DFT results

formula	space group	case	experiment	method	remark	result
SeO3	Cmcm	at 4 GPa	SeO3 (P-421c) at ambient pressure: volume = 15.32 Å³/atom (diffraction)	MACE-MPA-0+D3(BJ) (machine-learned potential)	doubtful: it relaxed to a cell whose proportions differ from the given one's by over 8%	volume per atom 16.0 Å^3/atom
ScAuAg	I4mm	-	-	DFT-PBEsol	without LO-TO splitting	highest phonon wavenumber at q = 0 (without LO–TO splitting) 224 1/cm
Zr2CuAs2	P63/mmc, #194	-	-	DFT-r2SCAN	-	calculated energy gap 0.00 eV
CrV2S4	P-1, #2	-	-	DFT (LDA)	-	density of electronic states g(E) within roughly 0.4 eV on either side of the Fermi level 0.617 states/eV per atom; largest atomic spin magnetic moment 2.187 μB
MoTe2	C2/m, #12	-	MoTe2 (P21/m): formation enthalpy = -84 kJ/mol (powder, 298.15 K, quoted from O'Hare and Hope)	RPA@r²SCAN	-	enthalpy of formation -0.31 eV/atom
PdAuIn2	P-3m1	-	-	DFT-PBEsol	-	calculated energy gap 0.00 eV
ScNbMnFe	F-43m	-	-	DFT-r2SCAN	-	net magnetic moment μ 0.53 Bohr magnetons per atom
NbAs2	C2/m, #12	(001)-plane biaxial strain: +2.4%, cell clamped out of plane	-	PBE0	doubtful	calculated minimum direct band gap 0.638 eV
CdHgS2	Pna21	+1.5% biaxial strain in the (001) plane	-	DFT-r2SCAN	-	volume per atom 26.1 Å^3/atom
CdS	I-4m2	on the lattice of MnS	unstrained CdS (wurtzite, P63mc): band gap = 2.42 eV (at Γ)	HSE03	-	calculated energy gap 2.19 eV
CdCuO2	I-42d, #122	-	-	DFT-r2SCAN	-	net magnetic moment μ 0.25 Bohr magnetons per atom
WNi8	I4/mmm, #139	-	-	DFT-r2SCAN	-	enthalpy of formation -0.01 eV/atom
C4H10F4GeS2	P21/c	-	-	SevenNet-0+D3(BJ) (machine-learned potential)	-	lowest zone-centre optic mode frequency (negative when imaginary) 25.99 1/cm
TiCoNiCu	Pmmm	-	-	SevenNet-0 (machine-learned potential)	-	enthalpy of formation -0.24 eV/atom
Ag4Cl2IBr	Ama2, #40	-	-	MVS	-	calculated energy gap 1.97 eV
W3Au	Pm-3n, #223	-	-	DFT-r2SCAN	-	enthalpy of formation 0.38 eV/atom
ZrNbPd12Sb2	I4/mmm, #139	-0.8% [100] uniaxial strain	-	DFT-HSE06	-	density of electronic states g(E) within roughly 0.4 eV on either side of the Fermi level 0.364 states/eV per atom
Mn3CdO4	R-3m	-	-	DFT-r2SCAN	-	volume per atom 11.4 Å^3/atom
Na2HgSiSe3Te	Cm, #8	-	-	DFT-PBEsol	-	me* 0.14 m_0
GdSH	P4/nmm, #129	-	-	DFT-PBEsol	-	volume per atom 15.2 Å^3/atom
Cs2UI6	P-3m1	-	-	HSEsol	-	largest atomic spin magnetic moment 2.013 μB
SrFeRhAs2	C2	-	-	PET-OMat-S (machine-learned potential)	-	volume per atom 19.4 Å^3/atom
PdGe2	Cmce, #64	in the CoGe2 lattice	-	HISS	-	calculated energy gap 0.00 eV
AuNiO2	C2/c, #15	-	-	CHGNet 0.3.0 (machine-learned potential)	-	volume per atom 12.1 Å^3/atom
C11H8BrN3O	P-1, #2	at 1 GPa	-	r²SCAN+rVV10	doubtful	mh* (harmonic average over directions) 2.308 m_0
NaAcPb2S4	Cmme, #67	-	-	PET-OMat-S+D3(BJ) (machine-learned potential)	-	volume per atom 25.9 Å^3/atom
Sb3Cl14Br	I4/m, #87	in the P3Cl14Br lattice	-	DFT-HSE06	-	me* 0.35 m_0
NiGe3S2Te2	R-3m, #166	-	-	MACE-MPA-0 (machine-learned potential)	-	enthalpy of formation -0.04 eV/atom
CaNiGa6	P4/mmm	-	-	DFT-PBEsol	-	lowest zone-centre optic mode frequency (negative when imaginary) 58.90 1/cm
Sr3HfTiO7	I4mm	+2.25% biaxial strain in the (110) plane, other dimensions held	-	vdW-DF-cx	-	calculated energy gap 1.77 eV
C5H5NS3	P-1	-	-	r²SCAN+D3(BJ)	-	calculated energy gap 1.38 eV
GaAl2B2As5	R3m, #160	-	-	DFT-PBEsol	-	median energy of optical excitations 4.324 eV